Computed values

In the lab, unstrained HfSe3 (P21/m) shows a highest zone-centre phonon of 296 cm⁻¹ (298 K, Ag mode, Raman). We ran r2SCAN+D3(BJ) on HfSe₃ (#11) (-1.5% biaxial strain in the (001) plane) (remark: without LO-TO splitting) and found that its top optical phonon is 289 cm⁻¹.
When W₂PtPd₃ (#25) is calculated with MGGAC, the density of states within about 0.2 eV of the Fermi level is 0.529 states/eV per atom.
We ran PBEsol on RbNa₂Sc₃Se₆ (#8) and found that its calculated smallest direct gap is 1.835 eV.
When Ta₃TiVN₅ (#156) is calculated with HSE06, the energy of formation is -1.3 eV per atom.
When InGa₂AlSb₄ (#82) (+3% uniaxial strain along [110]) is calculated with r2SCAN, the energy relative to the unstrained cell is 6.470 meV/atom and the uniaxial stress, positive in tension is 2.230 GPa.
Experiment gives unstrained PtTe (R-3m) a volume of 22.65 Å³/atom (diffraction). We ran rev-vdW-DF2 on PtTe (R-3m) (-1.2% uniaxial strain along [1-100]) and found that its volume is 24 Å³ per atom.
We ran HSE06 on WAlO4 (Cmmm) (-4.5% uniaxial strain along [001], other dimensions held) and found that its lowest optical phonon at the zone centre (negative if imaginary) is 137.1 cm⁻¹.
We ran MACE-MPA-0 (machine-learned potential) on Ba₁₀LaEu (#139) and found that its volume is 58 Å³ per atom.
When Ba₂Sc₂Ag₂SeS₅ (#8) is calculated with rev-vdW-DF2, the calculated band gap is 0.6 eV.
We ran PBEsol on MgZnSeS (#1) (+1.2% biaxial strain in the (001) plane) and found that its energy relative to the unstrained cell is 1.718 meV/atom and its mean in-plane stress, positive in tension is 1.047 GPa.
We ran HSE06 on Zn2Pb3S3Se2 (R-3m) and found that its energy of formation is -0.5 eV per atom.
We ran PBEsol0 on ZrTi₂SiO₈ (#65) and found that its calculated band gap is 4.2 eV.
We ran LDA on MgPt2Al (P4/mmm) and found that its density of states within about 0.2 eV of the Fermi level is 0.274 states/eV per atom and its mean Fermi velocity is 7.261 10⁵ m/s.
We ran r2SCAN on MgSnP2O8 (C2/m) (-1% biaxial strain in the (100) plane) and found that its longest distance from Mg to its first shell of neighbours is 2.178 Å and its strain normal to the (100) plane is 0.644 %.
When Sr2CaGaN3 (P4/mmm) (+3.6% shear strain between [110] and [001]) is calculated with r2SCAN (remark: without LO-TO splitting), the top optical phonon is 826 cm⁻¹.
We ran HSE06+D3(BJ) on VZnBr₄ (#12) (on the lattice of VCdBr4) (remark: without LO-TO splitting) and found that its top optical phonon is 237 cm⁻¹.
When YSc₃Pd₄ (#123) is calculated with HSE06, the calculated band gap is 0.0 eV.
We ran HISS+SOC on HfZrRh₆ (#123) and found that its density of states within about 0.2 eV of the Fermi level is 0.501 states/eV per atom.
When Al2WMo (Fm-3m) is calculated with PET-MAD-S 1.6 (machine-learned potential), the volume is 15 Å³ per atom.
We ran SevenNet-l3i5 (machine-learned potential) on Sr3BAsO3 (P63/mmc) and found that its volume is 20 Å³ per atom.
When NaTiFeBiO₆ (#146) is calculated with r2SCAN, the net moment is 0.4 μB per atom.
When YSH (#194) is calculated with PBEsol, the volume is 15 Å³ per atom.
We ran r2SCAN on AsSeI (#11) and found that its mean electron mass is 0.23 electron masses.
When SrIrO6I (P312) is calculated with r2SCAN, the volume is 14 Å³ per atom.